Q: What does r2SCANh give for rock-salt rubidium hydride?
A: The a is 6.004 Å.
Measurements on it find a = 6.05 Å (rock salt).

Task: estimate the r2SCAN+D3 result for NdVO4 (neodymium vanadate) in I41/amd, no. 141.
Answer: a 7.338 Å and lattice parameter c 6.427 Å
In experiments on it, a = 7.331, c = 6.436 Å (powder).

Task: estimate the r²SCAN result for L12 Rh3Ta.
Answer: a 3.867 Å
When it is measured, a = 3.86 Å.

Task: estimate the r2SCANh result for Pd2ZrSn in Fm-3m.
Answer: a 6.579 Å
Experimentally, it has a = 6.561 Å (cubic MnCu2Al-type full Heusler, 300 K, powder XRD).

Task: estimate the HSEsol result for vacancy-ordered layered perovskite cesium bismuth bromide.
Answer: a 7.938 Å and lattice parameter c 9.809 Å
Experiment gives Cs3Bi2Br9 (P-3m1) a = 7.985 Å (layered vacancy-ordered triple perovskite, powder XRD).

Task: estimate the RPBE result for Th3Si2 in P4/mbm, no. 127.
Answer: a 7.886 Å and lattice parameter c 4.187 Å
In the lab, Th3Si2 (P4/mbm) shows a = 7.835, c = 4.154 Å (tetragonal).

Task: estimate the HSE result for CsSbSe2 in P21/c.
Answer: a 7.966 Å, unit cell dimension b 10.376 Å, lattice parameter c 7.423 Å and interaxial angle β 101.76 degrees

Q: What does GGA-PBEsol give for Cu2La in P6/mmm, no. 191?
A: The a is 4.268 Å and the lattice parameter c is 3.768 Å.
Measurements on it find a = 4.346, c = 3.807 Å (AlB2 type, X-ray powder diffraction).